Q: What does r²SCAN+U give for Fe2CrF7 (C2/m)?
A: The density is 3.98 g/cm³.

Q: What does r²SCAN with independent particles and HSE06's gap, where absorption reaches 1 per μm give for B2 La1 Li1 O5 (C222$_{1}$, #20) (gap: HSE06, wavelength: 589, thickness: 500) (remark: by direct transitions alone, 0.24 eV above the indirect gap)?
A: The photon energy at which absorption reaches 1 per μm is 7.12 eV.

Task: estimate the DFT (r2SCAN) result for Be3 Ni1 Ru2 (P6$_{3}$/mmc, #194).
Answer: net magnetic moment 0.07 μB per atom

Q: What does DFT (r2SCAN) give for Mg2 Ni3 Si5 (Ibam, #72) (spin polarisation off)?
A: The volume is 13.9 Å³ per atom.

Task: estimate the r²SCAN+rVV10 result for Sr3La2Hf3O12 (P1).
Answer: formation energy -3.65 eV per atom

Task: estimate the hybrid DFT (HSE06) result for ordered Rb$_{1.5}$Na$_{0.5}$MoO$_{4}$ (P$\bar{3}$m1, #164).
Answer: calculated least direct gap 6.11 eV
Experimentally, it has an optical gap of 4.84 eV (UV-vis-NIR diffuse reflectance edge).

Q: What does HSE06+D3 give for CdAsO2Cl (P1)?
A: The calculated least direct gap is 4.69 eV, the density is 4.80 g/cm³ and the energy above competing phases is 5 meV/atom.

Q: What does DFT (r2SCAN) give for B6 Gd1 Ni1 W1 (Imm2, #44)?
A: The volume is 9.8 Å³ per atom.

Q: What does DFT (r2SCAN) give for Ta5C2PS2 (P3m1)?
A: The formation energy is -0.93 eV per atom.

Q: What does r²SCAN+U give for Fe1 K2 O3 (P2$_{1}$/c, #14)?
A: The density is 3.28 g/cm³ and the energy above competing phases is 14 meV/atom.

Task: estimate the DFT (r2SCAN) result for Be3 Ni1 (P6$_{3}$/mmc, #194).
Answer: formation energy -0.28 eV per atom

Q: What does r²SCAN+U give for Co2 Li2 Ni3 O8 (P$\bar{1}$, #2)?
A: The largest atomic moment is 2.38 μB and the size of the spin polarisation at Fermi level is 100 %.

Q: What does r²SCAN+rVV10 give for Ba2 Bi1 Cs2 I3 (R$\bar{3}$m, #166)?
A: The net magnetic moment is 0.00 μB per atom.

Task: estimate the DFT (r2SCAN) result for Cr1 Fe1 Na2 S4 (P2/m, #10).
Answer: formation energy -1.04 eV per atom

Q: What does r²SCAN+rVV10 give for Ba1 Be1 F4 (F$\bar{4}$3m, #216)?
A: The volume is 15.0 Å³ per atom.
When Ba1 Be1 F4 (Pnma) is measured, the volume is 13.86 Å³/atom (diffraction).

Q: What does DFT (r2SCAN) give for Ag2 Cl5 Pd1 (P$\bar{1}$, #2)?
A: The density is 4.41 g/cm³, the energy above competing phases is -3 meV/atom and the cohesive energy is 2.68 eV/atom.

Q: What does hybrid DFT (HSE06) give for Na3 S4 Ta1 (P$\bar{4}$3m, #215)?
A: The calculated band gap is 4.27 eV.

Task: estimate the DFT (r2SCAN) result for LiNiGe (Pnma).
Answer: net magnetic moment 0.00 μB per atom

Task: estimate the r²SCAN with spin-orbit coupling result for Ag1 Cd2 S4 Tl1 (I$\bar{4}$, #82).
Answer: spin splitting at the valence edge in r2SCAN 0.000 meV, Rashba coefficient of the valence edge in r2SCAN 0.06 eV Å, spin splitting at the conduction edge in r2SCAN 0.000 meV, Rashba coefficient of the conduction edge in r2SCAN 0.08 eV Å and share of the conduction edge's spins on one axis in r2SCAN 50 %

Task: estimate the hybrid DFT (HSE06) result for (PBrCl3)(I3) (P21/m).
Answer: calculated least direct gap 2.26 eV

Q: What does DFT (r2SCAN) give for Cr1 Li3 Mn1 P2 (Pmm2, #25)?
A: The largest atomic moment is 3.73 μB, the magnetisation is 0.00 T and the lead of parallel spins over the best other order is -568 meV per magnetic atom.

Q: What does r²SCAN+rVV10 give for HoBi2O4Cl (P4/mmm)?
A: The volume is 16.4 Å³ per atom.
In the lab, it shows a volume of 16.46 Å³/atom (diffraction).

Q: What does DFT (r2SCAN) give for B3 C1 Nb3 (Cmcm, #63)?
A: The formation energy is -0.78 eV per atom.

Task: estimate the DFT (r2SCAN) result for La1 S2 Sb2 U1 (P4/nmm, #129) (remark: the magnetic order is undecided).
Answer: largest atomic moment 2.54 μB, magnetisation 0.21 T, size of the spin polarisation at Fermi level 56 % and lead of parallel spins over the best other order 0.0 meV per magnetic atom

Task: estimate the DFT-PBE result for Al1 Pt2 (Fm$\bar{3}$m, #225).
Answer: net magnetic moment 0.00 μB per atom

Task: estimate the DFT-PBE result for Cs1 F7 W1 (R3m, #160).
Answer: density 2.94 g/cm³, energy above competing phases 15 meV/atom and cohesive energy 4.71 eV/atom

Task: estimate the DD-r²SCANH with spin-orbit coupling result for C1 O2 Se2 Y4 (R$\bar{3}$m, #166).
Answer: excess of the least direct gap over the band gap by DD-r2SCANH 0.35 eV

Task: estimate the hybrid DFT (HSE06) result for LaFeTeO6 (P-31c).
Answer: formation energy -2.04 eV per atom

Task: estimate the r²SCAN+U result for Cr1 F6 Li1 (R$\bar{3}$, #148).
Answer: energy to give off F2 1.41 eV per molecule and mass that the first step gives off as F2 5.5 %

Task: estimate the hybrid DFT (HSE06) result for C2 Ni1 Rb2 (P$\bar{3}$m1, #164).
Answer: calculated band gap 1.30 eV

Q: What does DFT-PBE give for ordered Cs$_{0.5}$Na$_{0.5}$CrS$_{2}$ (Imma, #74)?
A: The largest atomic moment is 3.08 μB, the magnetisation is 0.42 T and the lead of parallel spins over the best other order is 33 meV per magnetic atom.

Q: What does DFT (r2SCAN) give for Fe1 Mn6 Ru1 (R$\bar{3}$m, #166)?
A: The shear modulus is 64 GPa and the Young's modulus is 160 GPa.